Simulation summary

Ta$_{2}$Ru$_{2}$NiCo$_{3}$ (C2/m) by MACE-MPA-0 (machine-learned potential) -> cell volume per atom 13 Å^3/atom
wurtzite InP by GFN1-xTB (tight binding) -> bulk modulus 68 GPa [measured: InP (F-43m): bulk modulus 72.5 GPa]
MoFe2B4 (Immm) by DFT (PBE) -> cell volume per atom 8 Å^3/atom [measured: volume 8.47 Å³/atom (diffraction)]
MoReTe$_{4}$ (P$\bar{6}$m2), at p = 4 GPa by rev-vdW-DF2 -> ΔV/V$_{0}$ -8.947 %
Hf$_{2}$Zr$_{3}$O$_{10}$ (R$\bar{3}$m) by SevenNet-l3i5 (machine-learned potential) -> minimum optical phonon frequency ω$_{min}$ at the Γ point (imaginary modes negative) 61.89 cm^-1
WMoO$_{6}$ (P2$_{1}$) by DFT (PBE) -> calculated energy band gap 1.3 eV
Na$_{2}$NiTiO$_{4}$ (P2/m), +1.5% equibiaxial strain in (100) by CHGNet 0.3.0 (machine-learned potential) -> cell volume per atom 11 Å^3/atom
CdZn$_{3}$Se$_{4}$ (P$\bar{4}$3m) by DFT (PBEsol) -> cell volume per atom 24 Å^3/atom
Li$_{3}$Cu$_{4}$NbO$_{8}$ (C2/m), -1.2% strain applied along the [001] axis by DFT (PBEsol) -> cell length a 10.86 Å, unit-cell edge length b 5.666 Å, c 5.760 Å, calculated density 5.408 g cm⁻³, mean distance to the closest neighbouring atom 1.983 Å, shortest center-to-vertex distance in the O coordination polyhedron 1.945 Å
AsI$_{3}$, 2D sheet, isotropic in-plane strain of +0.5% by HSE06@PBE -> calculated E$_{g}$^dir 2.951 eV
KCaCO3F (P-6m2), +2% biaxial strain in the (0001) plane by vdW-DF-cx -> electron effective mass m* 0.61 mₑ
Fe$_{2}$Pt (R32), with the lattice vectors of Ru$_{2}$Pt by vdW-DF -> density of states within about 0.2 eV of the Fermi energy 1.272 states/eV per atom, spin polarisation of the electronic states near the Fermi level -73.59 %, maximum atom-resolved spin moment 2.881 Bohr magnetons
ScGaN2 (P-3m1) by DFT (PBEsol) -> cell volume per atom 10 Å^3/atom
CaCN$_{2}$ (R$\bar{3}$m), -1% equibiaxial strain in (0001) by SevenNet-0 (machine-learned potential) -> cell volume per atom 15 Å^3/atom [measured: unstrained CaCN2 (R-3m): volume 14.54 Å³/atom (diffraction)]
Mn2Au3Ni3 (P-4m2) by MACE-MPA-0 (machine-learned potential) -> formation energy 0.0 eV/atom
cinnabar-type HgTe by DFT (LDA) (remark: doubtful: it relaxed to a cell whose proportions differ from the given one's by over 8%) -> cell volume per atom 26 Å^3/atom [measured: HgTe (F-43m): volume 33.70 Å³/atom (diffraction)]